Calculated properties

wurtzite Zn0.67Mg0.33O:Sn with 4.17% cation-site substitution and 4.17% of cation sites vacant for charge compensation, stress-free, Zn28Mg16Sn2O48 SQS supercell, one configuration by r2SCAN meta-GGA (remark: not checked against measurements) → unit-cell edge length a 3.291 Å, c-axis lattice parameter 5.041 Å
Sc-alloyed layered hexagonal GaN (buckling fixed at zero) with an overall Sc cation fraction of 41.7% and layer-by-layer dopant filling of contiguous basal planes, Ga28Sc20N48 supercell, cell shape and volume relaxed to zero stress by DFT-LDA → unit-cell edge length a 3.497 Å, c-axis lattice parameter 4.361 Å
layered hexagonal AlN alloyed with Lu (50% of the cation sublattice), flat layers imposed, stress-free, Al24Lu24N48 SQS supercell, one configuration by r2SCAN meta-GGA (remark: not checked against measurements) → unit-cell edge length a 3.593 Å, c-axis lattice parameter 4.562 Å
Mg-doped rutile TiO2 with 1 Mg replacing Ti and 1 O vacancy per 8 formula units, lowest-energy config. found, (110) film strained to match SnO2, s.g. P1, ideal rutile axes a ≤ b by r²SCAN+rVV10 (remark: not checked against measurements; for one orientation of the dopants) → unit-cell edge length a 4.585 Å, b lattice parameter 4.603 Å, c-axis lattice constant 3.201 Å, cell volume divided by the number of formula units 33.76 Å^3, maximum lattice angle deviation from 90° 2.3 °
(In, W) co-doped rutile TiO2 with 2 In and 1 W on Ti sites in 8 formula units, zero-stress geometry, most favorable configuration found, SG Imm2, directions from the ideal rutile cell, a ≤ b by DFT-LDA (remark: not checked against measurements) → unit-cell edge length a 4.670 Å, b lattice parameter 4.670 Å, c-axis lattice constant 3.015 Å, cell volume divided by the number of formula units 32.86 Å^3, maximum lattice angle deviation from 90° 1.8 °
Ce-doped polar orthorhombic HfO2 (Pca2₁) with Ce on 6.25% of cation sites, (111) epitaxial film, 0% biaxial strain, alloy modeled by one Hf30Ce2O64 SQS by DFT-LDA (remark: not checked against measurements) → unit-cell edge length a 5.196 Å, unit-cell parameter b 5.011 Å, c-axis lattice parameter 5.031 Å
anatase TiO2 co-doped with 1 Mg and 2 Ta on Ti sites per 8 formula units, most stable of the configurations considered, cell and ions relaxed without stress, Cm (No. 8), a ≤ b along the ideal anatase axes by DFT (PBEsol) (remark: not checked against measurements) → unit-cell edge length a 3.804 Å, b lattice parameter 3.812 Å, c-axis lattice constant 9.771 Å, cell volume divided by the number of formula units 35.41 Å^3, maximum lattice angle deviation from 90° 0.1 °
GaN:Ca,Hf (16.7 and 16.7 cat%, respectively), layered hexagonal structure with the layers fixed flat, stress-free, Ga32Ca8Hf8N48 SQS supercell, one configuration by DFT (PBEsol) (remark: not checked against measurements) → unit-cell edge length a 3.502 Å, c-axis lattice parameter 4.649 Å
MoB in I41/amd by r2SCAN meta-GGA → lattice parameter along the a axis 3.116 Å, c-axis lattice parameter 16.959 Å; vs observed: a = 3.103, c = 16.95 Å (B_g (MoB type))
Pca2₁ Hf0.5Zr0.5O2 with Sc on 12.5% and Ta on 12.5% of the cation sites, stress-free, Hf12Zr12Sc4Ta4O64 SQS supercell, one configuration by HSE06 hybrid DFT (remark: not checked against measurements) → unit-cell edge length a 5.239 Å, unit-cell parameter b 5.016 Å, c-axis lattice parameter 5.051 Å
Be-doped wurtzite ZnO with Be on 25% of cation sites, (0001) epitaxial film, -1% biaxial strain, alloy modeled by one Zn36Be12O48 SQS by r2SCAN meta-GGA (remark: not checked against measurements) → unit-cell edge length a 3.067 Å, c-axis lattice parameter 5.034 Å
rutile TiO2 with 1 Zn for Ti and 1 O vacancy in 16 formula units, lowest arrangement found, stress-free, space group Cm, the ideal rutile cell's axes a ≤ b by r²SCAN+rVV10 (remark: not checked against measurements) → unit-cell edge length a 4.595 Å, b lattice parameter 4.595 Å, c-axis lattice constant 2.959 Å, cell volume divided by the number of formula units 31.23 Å^3, maximum lattice angle deviation from 90° 0.9 °
Er-doped polar orthorhombic Hf0.5Zr0.5O2 (Pca2₁) with Er on 18.8% of cation sites and charge-compensating vacancies on 4.69% of O sites, stress-free, Hf13Zr13Er6O61 SQS supercell, one configuration by HSE06 hybrid DFT (remark: not checked against measurements; the polar phase is strongly distorted; a more distorted form of the stress-free polar phase is lower) → unit-cell edge length a 5.246 Å, unit-cell parameter b 5.124 Å, c-axis lattice parameter 5.132 Å
rock salt GaN with Ca on 8.33% of the cation sites and Hf on 8.33% of the cation sites, stress-free, one quasi-random Ga40Ca4Hf4N48 cell by DFT-LDA (remark: not checked against measurements) → unit-cell edge length a 4.281 Å
anatase TiO2 with 3 Zr for Ti in 8 formula units, one quasi-random cell, stress-free, space group P2, the ideal anatase cell's axes a ≤ b by DFT-LDA (remark: not checked against measurements) → unit-cell edge length a 3.822 Å, b lattice parameter 3.822 Å, c-axis lattice constant 9.954 Å, cell volume divided by the number of formula units 36.35 Å^3, maximum lattice angle deviation from 90° 0.2 °
silver subfluoride (Ag2F) in P-3m1, no. 164 by RPBE → lattice parameter along the a axis 3.132 Å, c-axis lattice parameter 5.829 Å; vs observed: a = 2.99, c = 5.71 Å (CdI2 type (C6))
Mg-doped wurtzite ZnO with Mg on 25% of cation sites, stress-free, Zn36Mg12O48 SQS supercell, one configuration by r²SCAN+rVV10 (remark: not checked against measurements) → unit-cell edge length a 3.235 Å, c-axis lattice parameter 5.169 Å
cubic rocksalt (B1) AlN with lithium and vanadium substituting 16.7% and 16.7% of the cations, respectively, stress-free, Al32Li8V8N48 SQS supercell, one configuration by DFT-LDA (remark: not checked against measurements) → unit-cell edge length a 4.032 Å
Al-doped polar orthorhombic HfO2 (Pca2₁) with Al on 6.25% of cation sites and charge-compensating vacancies on 1.56% of O sites, (111) epitaxial film, -2% biaxial strain, alloy modeled by one Hf30Al2O63 SQS by DFT-LDA (remark: not checked against measurements; the polar phase is strongly distorted) → unit-cell edge length a 5.136 Å, unit-cell parameter b 4.972 Å, c-axis lattice parameter 4.984 Å
layered hexagonal Al0.67Sc0.33N alloyed with B (16.7% of the cation sublattice), flat layers imposed, in-plane cell vectors of the wurtzite phase's (0001) plane scaled by +1% biaxial strain, one special quasi-random Al24Sc16B8N48 cell by r²SCAN+rVV10 (remark: not checked against measurements) → unit-cell edge length a 3.250 Å, c-axis lattice parameter 4.690 Å
wurtzite Al0.75Sc0.25N:Hf with 12.5% cation-site substitution and 4.17% of cation sites vacant for charge compensation, stress-free, Al28Sc12Hf6N48 SQS supercell, one configuration by DFT (PBEsol) (remark: not checked against measurements) → unit-cell edge length a 3.343 Å, c-axis lattice parameter 4.787 Å
AlN:Zn,Si (8.33 and 8.33 cat%, respectively), layered hexagonal structure with the layers fixed flat, in-plane cell vectors of the wurtzite phase's (0001) plane scaled by 0% biaxial strain, one special quasi-random Al40Zn4Si4N48 cell by r²SCAN+rVV10 (remark: not checked against measurements) → unit-cell edge length a 3.101 Å, c-axis lattice parameter 4.468 Å
(Ca, Hf)-codoped w-AlN with Ca on 12.5% and Hf on 12.5% of cation sites, stress-free, Al36Ca6Hf6N48 SQS supercell, one configuration by r²SCAN+rVV10 (remark: not checked against measurements) → unit-cell edge length a 3.257 Å, c-axis lattice parameter 5.075 Å
LuTl3 in Pm-3m, no. 221 by DFT (PBEsol) → lattice parameter along the a axis 4.647 Å; vs observed: a = 4.638 Å (diffraction)
anatase TiO2 supercell of 24 formula units with 2 Ti replaced by Sc and 1 O vacancy, stress-free orthorhombic cell (Pmm2), most stable ordering examined, axes of the anatase prototype with a ≤ b by DFT (PBEsol) (remark: not checked against measurements) → unit-cell edge length a 3.776 Å, b lattice parameter 3.784 Å, c-axis lattice constant 9.672 Å, cell volume divided by the number of formula units 34.56 Å^3
(Ca, Ti)-codoped w-AlN with Ca on 12.5% and Ti on 12.5% of cation sites, stress-free, Al36Ca6Ti6N48 SQS supercell, one configuration by HSE06 hybrid DFT (remark: not checked against measurements) → unit-cell edge length a 3.221 Å, c-axis lattice parameter 5.047 Å
180° polarization domain wall on (10-10) in wurtzite-structure Al0.917In0.083N, IDB* (zigzag) domain wall, one random supercell of 216 sites, no configurational averaging by r²SCAN+rVV10 → cell length a (monodomain) 3.137 Å, c_single-domain 5.041 Å
ruthenium in P63/mmc, no. 194, at a constant hydrostatic tensile stress of 2 GPa by RPBE → lattice parameter along the a axis 2.742 Å, c-axis lattice parameter 4.320 Å
GaN:Mg,Hf (8.33 and 8.33 cat%, respectively), layered hexagonal structure with the layers fixed flat, stress-free, Ga40Mg4Hf4N48 SQS supercell, one configuration by r²SCAN+rVV10 (remark: not checked against measurements) → unit-cell edge length a 3.361 Å, c-axis lattice parameter 4.646 Å
layered hexagonal Al0.67Sc0.33N alloyed with La (16.7% of the cation sublattice), flat layers imposed, in-plane cell vectors of the wurtzite phase's (0001) plane scaled by 0% biaxial strain, one special quasi-random Al24Sc16La8N48 cell by DFT (PBEsol) (remark: not checked against measurements) → unit-cell edge length a 3.419 Å, c-axis lattice parameter 4.745 Å
Pca2₁ HfO2 with La on 6.25% and Ta on 6.25% of the cation sites, stress-free, Hf28La2Ta2O64 SQS supercell, one configuration by HSE06 hybrid DFT (remark: not checked against measurements) → unit-cell edge length a 5.272 Å, unit-cell parameter b 5.072 Å, c-axis lattice parameter 5.096 Å
Zn-doped polar orthorhombic Hf0.5Zr0.5O2 (Pca2₁) with Zn on 3.12% of cation sites and charge-compensating vacancies on 1.56% of O sites, (111) epitaxial film, 0% biaxial strain, alloy modeled by one Zr16Hf15ZnO63 SQS by r²SCAN+rVV10 (remark: not checked against measurements) → unit-cell edge length a 5.248 Å, unit-cell parameter b 5.043 Å, c-axis lattice parameter 5.073 Å